Within r2SCAN, Ti2PdPt9 (P4/mmm, tetragonal) is found to have an atomic volume of 15.1 A^3/atom.

Within r2SCAN, AgZn15 (P-6m2, hexagonal) is found to have an atomic volume of 14.2 A^3/atom.

Within r2SCAN, NaLiHSiB3O8 (P21/c, monoclinic) is found to have an atomic volume of 9.8 A^3/atom. When NaLiHSiB3O8 (P21/c) is measured, the volume is 9.90 Å³/atom (298 K, diffraction).

Within r2SCAN, Mg5Pt2Bi2 (Cmce) is found to have an atomic volume of 21.8 A^3/atom.

Mg2HfIn4 (Cmmm, orthorhombic) was studied in r2SCAN, where its atomic volume equals 24.0 A^3/atom.

Within r2SCAN+rVV10, C9H7NO4Zn (C2/c, monoclinic) is found to have an atomic volume of 8.9 A^3/atom. Experiment gives it a volume of 9.34 Å³/atom (293 K, diffraction).

Cu5Au4Zn (C2/m, monoclinic) was studied in r2SCAN, where its atomic volume equals 14.2 A^3/atom.

Within r2SCAN+rVV10, C4H7Cl3O (P21/c, monoclinic) is found to have an atomic volume of 12.3 A^3/atom. In the lab, it shows a volume of 13.40 Å³/atom (150 K, diffraction).

Ru2NbAl (P4/mmm, tetragonal) was studied in r2SCAN, where its atomic volume equals 14.6 A^3/atom. In the lab, Ru2NbAl (Fm-3m) shows a volume of 14.43 Å³/atom (diffraction).

Within r2SCAN+U, ScWMoO6 (P-31c, trigonal) is found to have an atomic volume of 11.7 A^3/atom.

VF4 (Pnnm, orthorhombic) was studied in r2SCAN+U+rVV10, where its atomic volume equals 13.3 A^3/atom. In experiments on VF4 (P21/c), the volume is 12.83 Å³/atom (diffraction).

Within r2SCAN, Pd5Cu2Ga (Pbam, orthorhombic) is found to have an atomic volume of 13.9 A^3/atom.